DFT results

r2SCAN run on AuCuPdSn2, (11-20)-oriented film, thickness t ≈ 9 Å (ordered-cell indices) finished: workfunction = 4.55 eV
PBEsol run on AlAu2Ti in P4/mmm, No. 123, (110) slab, t_film = 6.5 Å finished: workfunction = 4.47 eV
PBEsol run on B2 CdTm finished: mean atomic volume = 25.2 Å³ per atom; vs measured: volume 24.21 Å³/atom (diffraction)
HSE06 run on BiGe2InTe5 in P3m1, No. 156, Sn substitutional on In, substituted fraction x = 1/4 finished: mean density of states in a window of roughly ±0.4 eV centred on EF = 0.187 states/eV per atom
HSE06 run on AgCo4Ti3 in C2/m, No. 12 finished: calculated VBM–CBM gap = 0.00 eV
HSE06 run on Al2MoRh3 in P4/mmm, No. 123, (110) slab, t_film = 6.1 Å finished: calculated VBM–CBM gap = 0.00 eV
vdW-DF-C09 run on InPd3 in Pm-3m, No. 221 finished: mean density of states in a window of roughly ±0.4 eV centred on EF = 0.767 states/eV per atom
HSE06 run on EuGePt in P2_13, No. 198, (001) slab, t_film = 6.5 Å (remark: doubtful: the cells may differ in a second way, such as a distortion that only some of them made, so their differences needn't come from the stated change) finished: workfunction = 3.80 eV
HSE06 run on Au3CsS2 in P-3m1, No. 164 finished: length of lattice vector a = 6.388 Å, c-axis lattice parameter = 5.613 Å; vs measured: a = 6.192, c = 5.08 Å (diffraction)
SCAN+rVV10 run on CaMgYZn in P4mm, (110) surface, 12.6 Å film finished: workfunction = 3.26 eV
PBEsol run on Co8Ir in I4/mmm, No. 139, (001) slab, t_film = 7.0 Å finished: surface energy per unit area = 2.94 J m-2
LDA run on C2Ge5Sn in Cm, No. 8, Si substitutional on C (next to 2 Ge and 2 Sn), substituted fraction x = 1/8 finished: mean density of states in a window of roughly ±0.4 eV centred on EF = 0.054 states/eV per atom